DFT results

[PBE0] BaFeSi4O10 [P4/ncc]: mean atomic volume = 14.5 Å³/atom [experiment: volume = 14.19 Å³/atom (diffraction)]
[optB86b-vdW] MoPt [Pmma]: mean atomic volume = 15.2 Å³/atom
[r2SCAN0] rock-salt InTe: mean atomic volume = 29.8 Å³/atom [experiment: volume = 29.22 Å³/atom (diffraction)]
[RPBE] Cu: mean atomic volume = 12.4 Å³/atom [experiment: volume = 11.50 Å³/atom (diffraction)]
[MS2] NaInTe2 [I4/mcm]: mean atomic volume = 30.4 Å³/atom [experiment: volume = 31.53 Å³/atom (diffraction)]
[r2SCANh] Ni2TiSn [Fm-3m]: mean atomic volume = 13.8 Å³/atom [experiment: volume = 14.11 Å³/atom (diffraction)]
[hybrid DFT (HSE06)] FeGa3 [P42/mnm]: mean atomic volume = 15.5 Å³/atom [experiment: volume = 16.07 Å³/atom (diffraction)]
[B3LYP] Li3Al2 [R-3m]: mean atomic volume = 16.3 Å³/atom
[DFT-PBEsol] Cs3Bi2I6Cl3 [P-3m1]: mean atomic volume = 41.2 Å³/atom
[HSEsol] Tl2Te3 [Cc]: mean atomic volume = 34.2 Å³/atom [experiment: volume = 32.91 Å³/atom (diffraction)]
[DFT (LDA)] scacchite (MnCl2) [R-3m]: mean atomic volume = 20.6 Å³/atom
[HSEsol] Cs2AgVS4 [Fddd]: mean atomic volume = 30.3 Å³/atom [experiment: volume = 30.87 Å³/atom (diffraction)]